Computed values

crystal  space group  functional  remark  result  experiment
orthorhombic RbLiMnO2  Amm2  HSE06  -  theoretical Eg (direct) 2.28 eV  -
Pb2PtI6  P-1  HSE06  -  theoretical Eg (direct) 2.62 eV  -
tetragonal RbCdF3  I4/mcm  r2SCAN+rVV10  -  theoretical Eg (direct) 3.98 eV  -
monoclinic Li4Sr3Ge2N6  C2/m  HSE06  -  theoretical Eg (direct) 3.35 eV  -
orthorhombic RbPdH  Cmcm  HSE06  -  theoretical Eg (direct) 1.85 eV  -
cubic WSeBr  F-43m  HSE06  -  theoretical Eg (direct) 1.82 eV  -
cubic Cs2NaTlH6  Fm-3m  HSE06  -  theoretical Eg (direct) 1.49 eV  -
trigonal BiCu3I6  P-31m  HSE06  -  theoretical Eg (direct) 2.25 eV  -
tetragonal Rb4AuI3  I4/mmm  HSE06  -  theoretical Eg (direct) 4.26 eV  -
tetragonal KCo2Se2  I4/mmm  r2SCAN  -  theoretical Eg (direct) 0.47 eV  -
Li2MgSnS4  Pna21  r2SCAN  -  theoretical Eg (direct) 3.05 eV  -
orthorhombic CNCl3  Pnma  r2SCAN+D4  -  theoretical Eg (direct) 4.34 eV  -
tetragonal CuFeCl4  P-42c  r2SCAN  -  theoretical Eg (direct) 0.92 eV  -
tetragonal ordered Ba0.5Sr0.5O  P4/mmm  r2SCANh  -  theoretical Eg (direct) 3.39 eV; mass density 5.53 g/cm³  -
monoclinic Tb2BeS4  Pm  HSE06  4f levels left out  theoretical Eg (direct) 3.02 eV  -
Na2Pb2S3  I213  HSE06  -  theoretical Eg (direct) 1.93 eV  -
rhombohedral Li7Ge2O6F3  R-3  r2SCANh  -  theoretical Eg (direct) 7.09 eV; mass density 3.92 g/cm³; energy above the convex hull of competing phases 0 meV atom⁻¹  -
rhombohedral K3Na2Se4I  R3m  HSE06  -  theoretical Eg (direct) 1.88 eV  -
tetragonal Ca2BeSi2O7  P-421m  r2SCAN  -  theoretical Eg (direct) 6.06 eV  -
orthorhombic LiReO4  Cmcm  HSE06  -  theoretical Eg (direct) 5.48 eV  -
CaAl2Si2-type BaCd2As2  -  HSE06  -  theoretical Eg (direct) 0.92 eV  band gap 0.73 eV (powder, photoluminescence)
CaMg3Se4  P3m1  HSE06  -  theoretical Eg (direct) 1.78 eV  -
triclinic LuCuMo2O8  P-1  HSE06  -  theoretical Eg (direct) 1.96 eV  -
PtF4  Fdd2  HSE06  -  theoretical Eg (direct) 3.49 eV  -